Computed values

shandite Rh3Sn2S2 (space group R-3m) by DFT (PBEsol) -> resistivity at 300 K 157 μΩ cm
α-titanium, at 1.5 GPa by DFT (PBEsol) -> volume 17 Å³ per atom [measured: Ti (P63/mmc) at ambient pressure: volume = 17.64 Å³/atom (diffraction)]